MnO (R-3m): theory against experiment

Lattice constant a. Calculations give 3.152 Å with DFT-r2SCAN, 3.183 Å with DFT-PBE and 3.146 Å with DFT-PBEsol. Measurements give 4.45 Å (NaCl type, rhombohedrally distorted).

Lattice constant c. Calculations give 7.499 Å with DFT-r2SCAN, 7.284 Å with DFT-PBEsol and 7.443 Å with DFT-PBE. In the lab it is 7.592 Å (2 K, neutron powder diffraction).